[r2SCAN+U] MgCd4S5 (space group I-4): V/N = 24.8 Å³ per atom
[r2SCAN+rVV10] Ag2HgSnSe2S2 (space group C2, no. 5): V/N = 25.7 Å³ per atom
[r2SCAN+rVV10] BaCaSn intermetallic (space group Pnma, no. 62): V/N = 37.6 Å³ per atom
[r2SCAN+U] magnesium manganese oxide Mg3MnO4 (space group Cmmm, no. 65): V/N = 9.8 Å³ per atom
[r²SCAN] Zr3Mn2Ga6 (space group Pmmn): V/N = 17.0 Å³ per atom
[r²SCAN] potassium titanium oxide K2Ti2O5 (space group C2/m, no. 12): V/N = 15.6 Å³ per atom
[r²SCAN] rock-salt NaBr (space group Fm-3m): V/N = 26.3 Å³ per atom; vs expt.: volume = 26.64 Å³/atom (diffraction)
[r2SCAN+rVV10] zinc-blende BeS: V/N = 14.3 Å³ per atom
[HSE06+D3] BSe2 (space group P21/c, no. 14): V/N = 22.7 Å³ per atom
[r²SCAN] potassium samarium oxide KSmO2 (space group R-3m, no. 166): V/N = 17.1 Å³ per atom
[r²SCAN] manganese iron germanide MnFe6Ge6 (space group P6/mmm, no. 191): V/N = 13.6 Å³ per atom
[GGA-PBEsol] Ti2Ni3Zn (space group P-3m1): V/N = 12.5 Å³ per atom
[r²SCAN] CaTi2Ir2 intermetallic (space group I4/mmm, no. 139): V/N = 19.4 Å³ per atom
[r²SCAN] sodium magnesium hydride NaMgH3 (space group Pnma, no. 62): V/N = 10.9 Å³ per atom; vs expt.: volume = 11.39 Å³/atom (diffraction)
[r²SCAN] HgAsP (space group I212121, no. 24): V/N = 24.2 Å³ per atom
[r²SCAN] alumotantite (AlTaO4): V/N = 10.0 Å³ per atom; vs expt.: volume = 10.06 Å³/atom (diffraction)